{"formula": "InGa2Sb3", "sg": "Cm", "case": "neutral Ga-on-Sb antisite (next to 2 Ga and 2 In), 30-atom cell", "xc": "B3LYP", "highest spin moment of any atom [Bohr magnetons]": 0.112}
{"formula": "PbSnTe₂(112̄0) slab", "sg": "No. 166", "case": "9.2 Å film", "xc": "BLYP", "electron affinity (EA) [eV]": 3.63}
{"formula": "Y₂TaNbO₈", "sg": "No. 71", "xc": "MACE-MPA-0 (machine-learned potential)", "remark": "doubtful: the cell and its end members may not have kept one structure", "mixing enthalpy with respect to Cmmm YTaO₄ and Cmmm YNbO₄ [meV atom⁻¹]": -1.225}
{"formula": "CaBe₂As₂(112̄0) slab", "sg": "No. 164", "case": "3.9 Å film", "xc": "r2SCAN", "mean NN distance [Å]": 2.345, "film thickness t from the outermost nuclear positions [Å]": 2.048, "minimum nearest-neighbour distance [Å]": 2.207}
{"formula": "Y4Hf3ZrO14", "sg": "R-3m", "xc": "SevenNet-l3i5 (machine-learned potential)", "G_Hill [GPa]": 90.33, "polycrystalline Young's modulus (Hill) [GPa]": 230.0, "maximum zone-centre vibrational frequency of the computational cell [cm-1]": 768.8, "mixing enthalpy with respect to Fd3̄m Y₂Hf₂O₇ and Fd3̄m Y₂Zr₂O₇ [meV atom⁻¹]": -0.110, "VRH Poisson's ratio": 0.273, "polycrystalline longitudinal sound velocity [km s⁻¹]": 6.509}
{"formula": "WMoO6", "sg": "Pmn21", "xc": "HSE06@PBE", "calculated smallest valence-to-conduction band gap at the same k-point [eV]": 3.686}
{"formula": "Ge-III(001) slab", "case": "7.2 Å film, hydrogen-capped", "xc": "r2SCAN", "calculated energy band gap [eV]": 1.72}
{"formula": "CaAuAs", "sg": "No. 194", "case": "La substitutional on Ca, 12.5% La", "xc": "LDA", "remark": "doubtful", "total spin magnetic moment of the cell [Bohr magnetons]": 0.032, "highest spin moment of any atom [Bohr magnetons]": 0.004}
{"formula": "BiVC₂", "sg": "No. 186", "case": "isolated sheet, 1 layer", "xc": "PBE+D3(BJ)", "remark": "doubtful", "valence band maximum below the vacuum level [eV]": 5.84}
{"formula": "Al₂ScGaN₄", "sg": "No. 8", "xc": "MACE-MPA-0 (machine-learned potential)", "V/N [Å³ per atom]": 9.6}
{"formula": "CaCdF₄(100) slab", "sg": "No. 12", "case": "12.5 Å film", "xc": "PBEsol", "electron affinity (EA) [eV]": 3.72}
{"formula": "zinc-blende GaSb", "sg": "F-43m", "case": "(110) surface, 13.2 Å film", "xc": "PW91", "electron affinity (EA) [eV]": 3.92, "lab value": "electron affinity = 4.06 eV (single crystal, (110) face, photoelectric threshold minus gap)"}
{"formula": "ordered Mg₀.₅Zn₀.₅O", "case": "thin (001)-oriented layer, about 11 Å thick, with Hg for the outermost Zn", "xc": "HSE06", "calculated smallest valence-to-conduction band gap at the same k-point [eV]": 2.785}
{"formula": "Fe₃NiB₄", "sg": "No. 6", "xc": "PET-OMat-S (machine-learned potential)", "formation energy [eV per atom]": -0.33}
{"formula": "ordered Zr₀.₅Ti₀.₅O₂(100) slab", "sg": "No. 119", "case": "5.8 Å film", "xc": "HSE06", "calculated smallest valence-to-conduction band gap at the same k-point [eV]": 4.458, "lab value": "bulk Zr0.5Ti0.5O2 (alloy, Pbcn): band gap = 3.65 eV (diffuse reflectance at room temperature)"}
{"formula": "AlAs", "case": "thin (110)-oriented layer, about 14 Å thick, with P for the outermost As", "xc": "PBE", "calculated energy band gap [eV]": 0.80}
{"formula": "Mg₂HgZnTe₄(112̄0) slab", "sg": "No. 160", "case": "4.6 Å film", "xc": "RPBE", "remark": "doubtful: it includes the strain energy of another functional's geometry", "surface energy [J m-2]": 0.16}
{"formula": "TlGaSeTe", "case": "isolated sheet", "xc": "r2SCAN", "density of states within about 0.4 eV of the Fermi energy [states/eV per atom]": 0.079}
{"formula": "HfZrVN₃", "sg": "No. 156", "case": "Ti substitutional on Zr, 1 in 4", "xc": "PBEsol", "remark": "doubtful", "relative change in volume per atom [%]": -1.486}
{"formula": "HfTe₅", "sg": "No. 63", "case": "neutral Te vacancy (next to 1 Hf and 5 Te), 36-atom cell", "xc": "HSE06", "remark": "doubtful", "total spin magnetic moment of the cell [Bohr magnetons]": 0.000}
{"formula": "CoNi₂(0001) slab", "sg": "No. 164", "case": "12.0 Å film", "xc": "LDA", "work function [eV]": 4.99}
{"formula": "VReB₄(112̄0) slab", "sg": "No. 187", "case": "5.7 Å film", "xc": "MACE-MPA-0 (machine-learned potential)", "surface energy [J m-2]": 2.76}
{"formula": "ZrSnS₄", "sg": "No. 10", "case": "isolated sheet, 4 layers", "xc": "r2SCAN", "electron affinity (EA) [eV]": 6.44}
{"formula": "WC", "case": "(11-20) film, about 9 Å thick", "xc": "r2SCAN", "work function [eV]": 4.53}
{"formula": "ZrMoW₂Te₈", "sg": "No. 6", "xc": "rVV10", "formation energy [eV per atom]": -0.17}
{"formula": "ordered Na₁.₅Li₀.₅O", "sg": "No. 224", "xc": "MACE-MPA-0 (machine-learned potential)", "maximum zone-centre vibrational frequency of the computational cell [cm-1]": 367.3}
{"formula": "beta-GaS", "xc": "PBE+D3(BJ)", "calculated energy band gap [eV]": 1.55, "lab value": "band gap = 2.5 eV"}
{"formula": "1T-Li₂MnO₂(0001) slab", "case": "10.5 Å film", "xc": "PBE", "magnetic moment [μ_B/atom]": 1.00}
{"formula": "BaSrHfZrO₆", "sg": "No. 47", "xc": "PBE", "remark": "doubtful: the cell and its end members may not have kept one structure", "mixing enthalpy with respect to P4/mmm Ba₂HfZrO₆ and P4/mmm Sr₂HfZrO₆ [meV atom⁻¹]": 1.702}
{"formula": "2H-MoSe₂", "case": "neutral Mo vacancy, 24-atom cell", "xc": "HSE06", "calculated energy gap between occupied and unoccupied states [eV]": 0.206}
{"formula": "scheelite-type ThGeO₄(001) slab", "case": "5.7 Å film", "xc": "HSE06", "electron affinity (EA) [eV]": 2.33}
{"formula": "Mg2SnGeO6", "sg": "R3", "xc": "r2SCAN", "remark": "doubtful: it includes the strain energy of another functional's geometry", "formation energy [eV per atom]": -2.35}